Computed values

| crystal | symmetry | system | method | remark | result | measured |
|---|---|---|---|---|---|---|
| In4SeS2 | R-3m, No. 166 | in the Bi4SeS2 lattice | mBEEF | - | computed E_g 0.00 eV | - |
| TiMnV4Mo2 | Pmmn, No. 59 | - | DFT-r2SCAN | - | distance from titanium to the furthest atom in its first coordination sphere 3.095 Å | - |
| Co2AlInO8 | P-1, No. 2 | ferromagnetic (010) planes stacked antiferromagnetically | DFT-PBEsol | - | total magnetic moment per atom 0.01 μB per atom | - |
| Ba2TiRuO6 | I4/mmm, No. 139 | - | DFT-HSE06 | - | total magnetic moment per atom 0.20 μB per atom | - |
| LiCrSe2 | R-3m, No. 166 | - | DFT (LDA) | - | total magnetic moment per atom 0.75 μB per atom | - |
| Fe4Ir3Ni | I4/mmm | - | DFT-PBEsol | not the ground state | density of electronic states g(E) within roughly 0.2 eV on either side of the Fermi level 1.168 states/eV per atom; spin polarization near the Fermi level 20.98 %; maximum spin magnetic moment on a single atom 2.141 Bohr magnetons | - |
| BiNbO4 | C2/c | +1.5% biaxial strain in the (010) plane | DFT-HSE06 | - | lattice parameter a 7.247 Å; cell parameter along the b axis 11.09 Å; cell parameter along the c axis 5.159 Å; density 7.617 g/cm³; mean nearest-neighbour distance 1.973 Å; shortest O–neighbor distance in the first coordination shell 1.869 Å | unstrained BiNbO4 (phase not stated): density = 7.297 g/cm³ (from XRD lattice parameters) |
| BaAl2Ga2O7 | P63/m | at 4.5 GPa | MACE-MPA-0 (machine-learned potential) | - | bulk elastic modulus 158 GPa | - |
| La2ZrO2 | I4/mmm | - | DFT-r2SCAN | - | ΔE_f -1.95 eV per atom | - |
| PdCu2Al | P4/mmm, No. 123 | - | MACE-MPA-0 (machine-learned potential) | - | modulus of rigidity (Hill average) 51.08 GPa; aggregate Young's modulus Y (VRH) 137.3 GPa; elastic stiffness coefficient c11 174.0 GPa; elastic stiffness coefficient c12 148.9 GPa; elastic stiffness coefficient c13 116.2 GPa; elastic stiffness coefficient c33 208.6 GPa | - |
| Ru2Si3Ge | Pn-3m, No. 224 | - | MACE-MPA-0 (machine-learned potential) | - | ΔE_f -0.19 eV per atom | - |
| Ba2IrCuAl4 | Amm2, No. 38 | (100) plane strained biaxially by +2.4% | DFT-r2SCAN | - | density of electronic states g(E) within roughly 0.2 eV on either side of the Fermi level 0.527 states/eV per atom; strain-induced change in total energy 9.176 meV/atom; mean biaxial stress (tension positive) 2.554 GPa | - |
| LuSiO | R-3m | - | DFT-PBEsol | - | elastic stiffness coefficient c13 63.63 GPa; elastic stiffness coefficient c33 195.1 GPa; elastic stiffness coefficient c44 79.88 GPa; median optical transition energy 3.657 eV; isotropic Poisson ratio (VRH) 0.247; speed of sound (longitudinal, polycrystalline) 5.311 km/s | - |
| Ba2FePbO6 | Fm-3m | - | TM | not the ground state | total magnetic moment per atom 0.34 μB per atom | - |
| ScInTe3 | Cmc21, No. 36 | [100] axis strained uniaxially by -1.5% | r²SCAN+D3(BJ) | - | strain-induced change in total energy 1.321 meV/atom; axial stress under uniaxial loading (tensile positive) -0.846 GPa | - |
| MgCd2S3 | P3m1 | - | DFT-r2SCAN | - | V/N 24.5 Å3/atom | - |
| LuAlH6 | R-3m, No. 166 | at p = 6 GPa | optPBE-vdW | doubtful | hole effective mass m_h* harmonically averaged over directions 0.454 mₑ | - |
| W3ZrS7Te | P3m1, No. 156 | (0001) plane strained biaxially by +1.6% | HSE06+D3(BJ) | - | density of electronic states g(E) within roughly 0.4 eV on either side of the Fermi level 0.123 states/eV per atom | - |
| UCuC2 | P4/nmm, No. 129 | - | DFT-PBEsol | - | density 12.15 g/cm³; mean nearest-neighbour distance 1.831 Å; lattice parameter a 3.468 Å; cell parameter along the c axis 7.403 Å; avg. NN distance at the Cu site (4 neighbors) 2.148 Å | - |
| CaAuAg3 | I4mm, No. 107 | - | DFT-PBEsol | - | ΔE_f -0.23 eV per atom | - |
| Zr4GaPbC2 | P-6m2, No. 187 | - | SG4 | - | V/N 17.4 Å3/atom | - |
| FeAg8 | I4/mmm, No. 139 | - | DFT-r2SCAN | - | density 10.04 g/cm³; mean nearest-neighbour distance 2.846 Å; lattice parameter a 8.688 Å; cell parameter along the c axis 4.027 Å; avg. NN distance at the Fe site (12 neighbors) 2.851 Å | - |
| β-As2Te3 | - | [0001] axis strained uniaxially by +2.4% | HSE06+D3 | - | lattice parameter a 4.009 Å; cell parameter along the c axis 30.05 Å; density 6.343 g/cm³; mean nearest-neighbour distance 2.832 Å; shortest Te–neighbor distance in the first coordination shell 2.801 Å; distance from tellurium to the furthest atom in its first coordination sphere 2.959 Å | unstrained As2Te3 (R-3m): a = 4.047, c = 29.492 Å (300 K, powder diffraction); unstrained As2Te3 (monoclinic, C2/m): density = 6 g/cm³ (single crystal, 293 K) |
| TlC4O2F2 | P-1, No. 2 | [010] axis strained uniaxially by +1.5% | DFT-HSE06 | doubtful: it relaxed to a cell whose proportions differ from the given one's by over 8% | computed E_g 4.47 eV | - |